Computed values

| compound | space group | case | method | remark | result | measured |
|---|---|---|---|---|---|---|
| Ni | Fm-3m | - | optB88-vdW | - | bulk modulus B 199 GPa | bulk modulus = 186 GPa (300 K) |
| ordered InGa0.5Al0.5O3 | P-6m2 | +1.5% biaxial strain parallel to (11-20) | DFT (PBE) | - | calculated direct gap Eg,dir 1.775 eV | - |
| Cd2SeTe2Zn | P3m1 | -0.8% biaxial strain parallel to (10-10) | PET-OMAD-S (machine-learned potential) | - | V/N 29.9 Å³ per atom | - |
| Hf3N8Si3 | C2 | - | HSE06@PBE | - | calculated direct gap Eg,dir 3.077 eV | - |
| HMoTi | Cm | - | MACE-MPA-0 (machine-learned potential) | without LO-TO splitting | highest phonon wavenumber at q = 0 (without LO–TO splitting) 1472 cm^-1 | - |
| ReS2SnTe2 | Pmn21 | - | rev-vdW-DF2 | - | V/N 24.6 Å³ per atom | - |
| CsCoCl3 | R-3m | - | WC | not the ground state | highest spin magnetic moment among all atomic sites 2.419 Bohr magnetons | CsCoCl3 (P63/mmc): ordered moment = 3.11 μB (for Co, extrapolated to 0 K, by neutron diffraction, on a single crystal) |
| Bi3Se4Br | C2/m | +1.6% uniaxial strain along [010] | HSE06@PBE | doubtful: the step to a band edge, which was taken from another method's bands, may not hold here | calculated band gap Eg 1.39 eV | - |
| HfO8Si3 | C2 | - | DFT (PBE) | - | V/N 18.3 Å³ per atom | - |
| NiPdSn2 | Pmn21 | - | PET-OMat-S (machine-learned potential) | - | bulk modulus B 99 GPa | - |
| TiW4 | C2/m | - | DFT (PBEsol) | - | unit-cell parameter a 12.92 Å; cell length b 4.443 Å; c 2.746 Å; mass per unit volume 16.67 g/cc; avg. NN distance rNN 2.706 Å; angle β between the conventional lattice vectors a and c 98.20 degrees | - |
| Ba3O9TaZr2 | P4/mmm | - | SevenNet-0 (machine-learned potential) | - | elastic tensor component C44 69.60 GPa | - |
| O4SiZr | I-4m2 | - | r2SCAN+rVV10 | - | bulk modulus B 213 GPa | O4SiZr (zircon, I41/amd): bulk modulus = 227 GPa (single crystal, linear P-V fit, static compression XRD) |
| C3Si2Sn | I-4m2 | - | DFT (PBEsol) | - | directionally averaged hole effective mass (harmonic mean) 0.436 mₑ | - |
| pyrite-type TiO2 | Pa-3 | at 3 GPa | LAK | - | calculated band gap Eg 1.94 eV | TiO2 (phase not stated) at ambient pressure: band gap = 3.1 eV (298 K) |
| CdZnSi2O6 | R3 | - | DFT (PBEsol) | - | calculated band gap Eg 2.98 eV | - |
| AgC2ZnZr | I-4m2 | -0.8% biaxial strain parallel to (001) | PET-OMAD-S (machine-learned potential) | - | total energy per atom referenced to zero strain 1.361 meV atom⁻¹; direction-averaged in-plane stress σip (positive for tension) -1.492 GPa | - |
| Janus SSeSn | - | - | PBE+D3(BJ) | - | unit-cell parameter a 3.754 Å; c 5.910 Å; mass per unit volume 5.290 g/cc; avg. NN distance rNN 2.643 Å; shortest Sn–neighbor distance in the first coordination shell 2.615 Å; longest center-to-vertex distance in the Sn coordination polyhedron 2.700 Å | - |
| ordered Si0.5Ge0.25Sn0.25 | P3m1 | -2.25% [1-100] uniaxial strain, lateral dimensions fixed | DFT (PBE) | - | N(E) within ~0.2 eV of EF 0.128 states/eV per atom | - |
| O5TiW | Pmn21 | - | CHGNet 0.3.0 (machine-learned potential) | - | V/N 13.5 Å³ per atom | - |
| Laves phase Bi2Cs | Fd-3m | - | r2SCAN meta-GGA | - | bulk modulus B 30 GPa | - |
| BiCrMoSb3 | Pm | +2.4% [100] uniaxial strain, lateral dimensions fixed | PW91 | - | magnetization M 0.80 Bohr magnetons per atom | - |
| Nb2TaTe6 | - | two-dimensional (2D) nanosheet | r2SCAN meta-GGA | - | N(E) within ~0.2 eV of EF 0.616 states/eV per atom | - |
| CdHgS2 | P3m1 | -0.75% biaxial strain in the (0001) plane | PET-OMAD-S (machine-learned potential) | - | min. optical phonon freq. at Γ (imag. as negative) 28.07 cm^-1 | - |
| GeSi3 | R3m | +1.2% biaxial strain in the (0001) plane | MACE-MPA-0 (machine-learned potential) | - | total energy per atom referenced to zero strain 3.364 meV atom⁻¹; direction-averaged in-plane stress σip (positive for tension) 2.084 GPa | - |
| C2NbV | R-3m | - | DFT (PBEsol) | - | V/N 9.9 Å³ per atom | - |
| aragonite-type BLaO3 | - | external pressure of 6 GPa | PBEsol+D3(BJ) | - | calculated direct gap Eg,dir 5.003 eV | - |
| ordered Zn0.5Cd0.5In2O4 | F-43m | - | MACE-MPA-0 (machine-learned potential) | - | formation energy -1.63 eV/atom | - |
| Br4CdFe | - | two-dimensional (2D) nanosheet, keeping the MnFeBr4 lattice | DFT (PBEsol) | - | work function Φ 5.10 eV | - |
| TiSiO4 | F-43m | - | TASK | doubtful | directionally averaged hole effective mass (harmonic mean) 2.171 mₑ | - |
| SnS2 | P42/mnm | - | MACE-MPA-0 (machine-learned potential) | without LO-TO splitting | highest phonon wavenumber at q = 0 (without LO–TO splitting) 324 cm^-1 | SnS2 (P-3m1): highest zone-centre phonon = 339 cm⁻¹ (single crystal, room-temperature far-infrared reflectivity) |
| RuNiPt2 | P4/mmm | on the lattice of RuNiCu2 | WC | - | N(E) within ~0.2 eV of EF 1.201 states/eV per atom; average Fermi velocity 3.660 10⁵ m/s; highest spin magnetic moment among all atomic sites 0.000 Bohr magnetons | - |